Computed values

| Crystal | Space group | Case | Method | Remark | Result | lab value |
|---|---|---|---|---|---|---|
| monoclinic Cu2HgGeS2Se2 | C2 | - | PBEsol | - | bulk modulus K 72 GPa | - |
| MgV2S5O | Cm | - | HLE17 | - | calculated electronic band gap 0.9 eV | - |
| Nb5Ni | P4/mmm | - | PBEsol | - | frequency of the lowest Γ-point optical mode (negative values denote imaginary frequencies) 69.37 cm-1 | - |
| rhombohedral KClF2 | R-3m | - | LDA | doubtful: it includes the strain energy of another functional's geometry | formation energy per atom -1.9 eV per atom | - |
| 3R-MoS2 | R3m | shear strain of +3.6% between the [1-100] and [0001] directions | r²SCAN+D3(BJ) | - | energy relative to the unstrained structure 1.411 meV per atom; τ 0.741 GPa | - |
| RaPdI6 | R-3m | - | PBEsol | - | bulk modulus K 20 GPa | - |
| monoclinic Zn6S5Te | Cm | uniaxial strain ε = +2% along [010] | HSE06 | - | largest Zn–ligand distance in the first coordination shell 2.598 Å; average Poisson strain -0.573 % | - |
| orthorhombic NbTiSi4 | Amm2 | - | TM | - | formation energy per atom -0.7 eV per atom | - |
| rhombohedral BaMgTe2 | R-3m | - | PBEsol | - | frequency of the lowest Γ-point optical mode (negative values denote imaginary frequencies) 82.51 cm-1; average high-frequency dielectric constant 7.758; average lattice thermal conductivity at 300 K 1.638 W/(m K); κL (⊥ c, 300 K) 1.307 W/(m K); κL along the c axis at 300 K 2.301 W/(m K); orientation-averaged phonon thermal conductivity at 300 K for isotopically pure material 1.651 W/(m K) | - |
| trigonal SrZn2P2 | P-3m1 | under 3 GPa pressure | PBEsol | without LO-TO splitting | highest-frequency Γ mode without LO–TO splitting 312 cm-1 | SrZn2P2 (P-3m1): highest zone-centre phonon = 313 cm⁻¹ (film, Raman) |
| M-YTaO4 | - | [100] axis strained by +3%, remaining dimensions unchanged | PET-OMAD-S (machine-learned potential) | without LO-TO splitting | highest-frequency Γ mode without LO–TO splitting 783 cm-1 | unstrained YTaO4 (C2/c): highest zone-centre phonon = 825 cm⁻¹ (powder, Raman at room temperature) |
| orthorhombic BeZn2S3 | Imm2 | under 3 GPa pressure | DD-PBE0 | - | calculated Eg^dir 4.526 eV | - |